Task: estimate the LDA result for bixbyite Y2O3.
Answer: lattice parameter a 10.455 Å
Measurements on Y2O3 (Ia-3) find a = 10.604 Å (cubic, X-ray diffraction).

Q: What does B3LYP give for calcite-type FeBO3?
A: The lattice parameter a is 4.650 Å and the c-axis length is 14.687 Å.
Experimentally, it has a = 4.626, c = 14.493 Å (diffraction).

Task: estimate the vdW-DF2 result for Cs2W3O12Te (space group P6_3).
Answer: bulk modulus K 51 GPa

Task: estimate the SCAN result for 312 MAX phase Ti3GeC2 (remark: the same as without the splitting, since it is a metal in SCAN).
Answer: highest zone-centre mode frequency (LO/TO splitting included) 681 cm^-1

Task: estimate the r2SCAN, Reuss's bound at 300 K result for baryte (BaSO4).
Answer: bulk modulus K 53 GPa
Experimentally, BaSO4 (Pnma) has a bulk modulus of 58.2 GPa (barite, single crystal, 298 K, adiabatic).

Task: estimate the r2SCANh result for D022 Al3Ti (space group I4/mmm).
Answer: ΔEf -0.45 eV atom⁻¹
When Al3Ti (I4/mmm) is measured, the formation enthalpy is -146.4 kJ/mol (DO22, 298 K).

Q: What does r2SCANh give for alpha-FeLiPO4?
A: The local spin moment on Fe is 3.44 μB.
Experiment gives it an ordered moment of 3.8 μB (olivine, for Fe, neutron diffraction).

Task: estimate the PBE result for spinel Ni3S4.
Answer: lattice parameter a 9.463 Å
Experiment gives it a = 9.471 Å.

Task: estimate the BLYP result for monoclinic Cu2GeS3 (space group Cc).
Answer: vL 4.96 km s⁻¹, S-wave velocity VS 2.77 km s⁻¹ and θD 334 K
Experiment gives it a longitudinal speed of sound of 5.66 km/s (298 K, ultrasonic) and a Debye temperature of 252 K.

Q: What does r2SCAN+D3 give for NbCsB2O6 (space group Pmn2_1)?
A: The ΔEf is -2.72 eV atom⁻¹.

Q: What does BLYP give for C15 ZrCr2 (space group Fd-3m)?
A: The atomic volume is 15.6 A^3/atom.
Experimentally, it has a volume of 15.65 Å³/atom (diffraction).

Q: What does optB88-vdW give for TmNi2B2C (space group I4/mmm)?
A: The vL is 5.90 km s⁻¹, the S-wave velocity VS is 2.99 km s⁻¹ and the θD is 447 K.
When TmNi2B2C (phase not stated) is measured, the Debye temperature is 320 K (1.5 to 400 K, calorimetric, specific heat).

Q: What does PBE+U give for CdCl2-type NiI2 (space group R-3m)?
A: The ion-clamped dielectric constant is 4.90.

Q: What does HSE06+D3 give for cubic TlI (remark: without LO-TO splitting)?
A: The top zone-centre optical mode is 39 cm^-1.
In the lab, it shows a zone-centre TO phonon of 53 cm⁻¹ (CsCl type, infrared absorption).

Q: What does r2SCANh give for α-CdSO4?
A: The calculated band gap Eg is 5.04 eV.

Task: estimate the vdW-DF2 result for B33 ZrNi (space group Cmcm).
Answer: lattice parameter a 3.389 Å, lattice parameter b 10.160 Å and c-axis length 4.146 Å
In experiments on ZrNi (Cmcm), a = 3.262, b = 9.972, c = 4.103 Å (orthorhombic Cmcm, 300 K, powder XRD, on the paper's own axes).

Task: estimate the r2SCAN result for Ti4CdCu3O12 (space group Im-3).
Answer: cohesive energy E_coh 5.61 eV atom⁻¹

Q: What does HSE06 give for Ba4Ag3Ge20 (space group Pm-3n)?
A: The ΔEf is -0.27 eV atom⁻¹.

Task: estimate the vdW-DF2 result for beta-Mo2Bi2O9.
Answer: atomic volume 16.1 A^3/atom
Experimentally, it has a volume of 14.81 Å³/atom (diffraction).

Task: estimate the r2SCAN with independent particles and HSE06's gap, at long wavelengths result for ReO3-type ScF3 (r²SCAN-relaxed geometry).
Answer: refr. index 1.42 and Δn 0.000
Experimentally, it has a refractive index of 1.4 (single crystal, refractometry at 589 nm).

Q: What does BEEF-vdW give for C15 TaCo2 (space group Fd-3m)?
A: The ΔEf is -0.17 eV atom⁻¹.

Task: estimate the HISS result for MnPS3 (space group C2/m) (on the r2SCAN+rVV10 structure).
Answer: calculated band gap Eg 3.54 eV
Experimentally, it has an optical gap of 2.94 eV (with localised transitions between d levels at lower energies, at 5 K).

Task: estimate the PBE0 result for K2Ca(CO3)2 (space group R-3m).
Answer: lattice parameter a 5.380 Å and c-axis length 18.441 Å
When it is measured, a = 5.38, c = 18.12 Å (X-ray diffraction).

Task: estimate the LDA result for rutile TiO2 (space group P4_2/mnm).
Answer: bulk modulus K 246 GPa
Experiment gives TiO2 (P42/mnm) a bulk modulus of 216 GPa (rutile).